First-principles data

PBEsol predicts that MgSn₂Sb₂ (space group R3̄m) (remark: without LO-TO splitting) has a highest phonon wavenumber at q = 0 (without LO–TO splitting) of 173 1/cm.
MACE-MPA-0 (machine-learned potential) predicts that HfNiSi₂ (space group Cmcm) (remark: without LO-TO splitting) has a highest phonon wavenumber at q = 0 (without LO–TO splitting) of 486 1/cm.
r2SCAN+D3(BJ) predicts that CB₄Cl₆O (space group R3m) (at a pressure of 1 GPa) (remark: without LO-TO splitting) has a highest phonon wavenumber at q = 0 (without LO–TO splitting) of 2203 1/cm.
PET-MAD-S 1.6 (machine-learned potential) gives Nb3Ru3Ga2 (space group R3m) (remark: without LO-TO splitting) a highest phonon wavenumber at q = 0 (without LO–TO splitting) of 237 1/cm.
LDA gives AuPdNiGa (space group Pmmm) (remark: without LO-TO splitting) a highest phonon wavenumber at q = 0 (without LO–TO splitting) of 232 1/cm.
MACE-MPA-0 (machine-learned potential) gives ZrSnSi₄CGe₅ (space group R3) (remark: doubtful: it relaxed to a cell whose proportions differ from the given one's by over 8%; without LO-TO splitting) a highest phonon wavenumber at q = 0 (without LO–TO splitting) of 685 1/cm.
MACE-MPA-0 (machine-learned potential) predicts that MnFe₅PtNi (space group Amm2) (remark: without LO-TO splitting) has a highest phonon wavenumber at q = 0 (without LO–TO splitting) of 259 1/cm.
PBEsol predicts that CrRuFeAl (space group F4̄3m) (remark: without LO-TO splitting) has a highest phonon wavenumber at q = 0 (without LO–TO splitting) of 369 1/cm.
HSE06 gives ReNi₄ (space group I4/m) (remark: without LO-TO splitting) a highest phonon wavenumber at q = 0 (without LO–TO splitting) of 288 1/cm.
PET-OMat-S (machine-learned potential) gives NbCu4 (space group R-3m) (remark: without LO-TO splitting) a highest phonon wavenumber at q = 0 (without LO–TO splitting) of 236 1/cm.
MACE-MPA-0 (machine-learned potential) gives Ir₃GaGe₂ (space group P6/mmm) (remark: without LO-TO splitting) a highest phonon wavenumber at q = 0 (without LO–TO splitting) of 237 1/cm.
EAM (force field) gives TiTaMoCo (space group F4̄3m) (remark: without LO-TO splitting) a highest phonon wavenumber at q = 0 (without LO–TO splitting) of 246 1/cm.
PET-OMat-S (machine-learned potential) predicts that Ge₅Se₄Te (space group Immm) (remark: without LO-TO splitting) has a highest phonon wavenumber at q = 0 (without LO–TO splitting) of 163 1/cm.
PET-OMat-S (machine-learned potential) predicts that HgZr₂Mo (space group P4/mmm) (remark: without LO-TO splitting) has a highest phonon wavenumber at q = 0 (without LO–TO splitting) of 204 1/cm.
SevenNet-l3i5 (machine-learned potential) gives Sc₃RhCo₂Ge₃ (space group Amm2) (remark: without LO-TO splitting) a highest phonon wavenumber at q = 0 (without LO–TO splitting) of 273 1/cm.
r²SCAN gives Y₃NiIn₅ (space group P6̄2m) (remark: without LO-TO splitting) a highest phonon wavenumber at q = 0 (without LO–TO splitting) of 170 1/cm.
PET-OMat-S (machine-learned potential) gives PbCu₃InS₄ (space group Ama2) (remark: without LO-TO splitting) a highest phonon wavenumber at q = 0 (without LO–TO splitting) of 333 1/cm.
PBEsol gives NaCl-type barium sulfide (+0.8% (111) biaxial strain) (remark: without LO-TO splitting) a highest phonon wavenumber at q = 0 (without LO–TO splitting) of 144 1/cm. In experiments on unstrained BaS (Fm-3m), the highest zone-centre phonon is 150 cm⁻¹ (infrared reflection TO mode).
SevenNet-0+D3(BJ) (machine-learned potential) predicts that Ga₄InAs₂Sb₃ (space group Imm2) (remark: without LO-TO splitting) has a highest phonon wavenumber at q = 0 (without LO–TO splitting) of 209 1/cm.
MACE-MPA-0 (machine-learned potential) predicts that Na₂BaNb₂O₇ (space group I4/mmm) (remark: without LO-TO splitting) has a highest phonon wavenumber at q = 0 (without LO–TO splitting) of 813 1/cm.
PET-OMat-S (machine-learned potential) gives Cd₃Hg₃S₂Te₄ (space group P3m1) (remark: without LO-TO splitting) a highest phonon wavenumber at q = 0 (without LO–TO splitting) of 252 1/cm.
PBEsol predicts that Sr₂Pt₃LiAs₄ (space group P4̄m2) (remark: without LO-TO splitting) has a highest phonon wavenumber at q = 0 (without LO–TO splitting) of 381 1/cm.
SevenNet-l3i5 (machine-learned potential) gives Cu₃AuMg₆ (space group Amm2) (remark: without LO-TO splitting) a highest phonon wavenumber at q = 0 (without LO–TO splitting) of 253 1/cm.
MACE-MPA-0+D3(BJ) (machine-learned potential) gives NaInGeS4 (space group I-4) (remark: without LO-TO splitting) a highest phonon wavenumber at q = 0 (without LO–TO splitting) of 382 1/cm.
SevenNet-l3i5 (machine-learned potential) predicts that Ru₃PtPdNi₇ (space group Pmmm) (remark: without LO-TO splitting) has a highest phonon wavenumber at q = 0 (without LO–TO splitting) of 282 1/cm.
HSE06 gives Zr₃Pt (space group Cmcm) (remark: without LO-TO splitting) a highest phonon wavenumber at q = 0 (without LO–TO splitting) of 214 1/cm.
LDA gives Cd₂Pb (space group Fm3̄m) (in the unit cell of Mg₂Pb) (remark: without LO-TO splitting) a highest phonon wavenumber at q = 0 (without LO–TO splitting) of 109 1/cm.
PBEsol gives LiHg₂GaTe₄ (space group I4̄) (remark: without LO-TO splitting) a highest phonon wavenumber at q = 0 (without LO–TO splitting) of 345 1/cm.
MACE-MPA-0 (machine-learned potential) predicts that MnAu₄In₃ (space group I4/mmm) (remark: without LO-TO splitting) has a highest phonon wavenumber at q = 0 (without LO–TO splitting) of 138 1/cm.
PBEsol predicts that SrMgS2 (space group Pmmn) (remark: without LO-TO splitting) has a highest phonon wavenumber at q = 0 (without LO–TO splitting) of 399 1/cm.
PET-OMat-S (machine-learned potential) predicts that Pt₅Si (space group P6̄2m) (remark: without LO-TO splitting) has a highest phonon wavenumber at q = 0 (without LO–TO splitting) of 182 1/cm.
MACE-MPA-0 (machine-learned potential) predicts that cuprous aluminate (space group R3m) (remark: without LO-TO splitting) has a highest phonon wavenumber at q = 0 (without LO–TO splitting) of 782 1/cm. When CuAlO2 (delafossite, R-3m) is measured, the highest zone-centre phonon is 767 cm⁻¹ (powder, Raman spectroscopy).